First-principles data

PET-OMAD-S (machine-learned potential) run on W3Mo5N8 (space group No. 164), -3% biaxial strain in the (0001) plane finished: V/N = 10 Å³/atom
PBEsol run on BaCaHf2O6 (space group I-42m) finished: V/N = 14 Å³/atom
MACE-MPA-0 (machine-learned potential) run on Zn4GeSiO8 (space group No. 82) finished: V/N = 12 Å³/atom
r²SCAN+D3(BJ) run on SnPtS4 (space group No. 156) finished: V/N = 21 Å³/atom
PBE+U run on RbLiMnO3 (space group No. 63) finished: V/N = 13 Å³/atom
SevenNet-0 (machine-learned potential) run on Fe (space group Fm-3m) finished: V/N = 11 Å³/atom [experiment: volume 11.58 Å³/atom (diffraction)]
PET-OMAD-S (machine-learned potential) run on titanium(IV) sulfide (space group No. 205) finished: V/N = 17 Å³/atom [experiment: TiS2 (C2/m): volume 39.12 Å³/atom (diffraction)]
PET-MAD-S 1.6 (machine-learned potential) run on BaAlGe (space group P-6m2) finished: V/N = 28 Å³/atom
MACE-MPA-0 (machine-learned potential) run on Mg2TiB6 (space group C2/m) finished: V/N = 9 Å³/atom
PBEsol run on ferroelectric sodium nitrite finished: V/N = 13 Å³/atom [experiment: volume 13.83 Å³/atom (diffraction)]
PBE run on diamond cubic Si (space group Fd-3m) finished: V/N = 20 Å³/atom [experiment: volume 20.02 Å³/atom (300 K, diffraction)]
PET-MAD-S 1.6 (machine-learned potential) run on aluminium nitride, +1.2% biaxial strain in the (0001) plane finished: V/N = 11 Å³/atom [experiment: unstrained AlN (P63mc): volume 10.43 Å³/atom (diffraction)]
PET-MAD-S 1.6 (machine-learned potential) run on SrZn2P2 (space group No. 164) finished: V/N = 20 Å³/atom
AM05 run on GaAlO3 (space group Cm) finished: V/N = 10 Å³/atom
LDA run on Sn2Si3Ge5 (space group No. 44) finished: V/N = 23 Å³/atom
CHGNet 0.3.0 (machine-learned potential) run on Ba2TiVS6 (space group No. 164), +0.75% biaxial strain in the (11-20) plane finished: V/N = 23 Å³/atom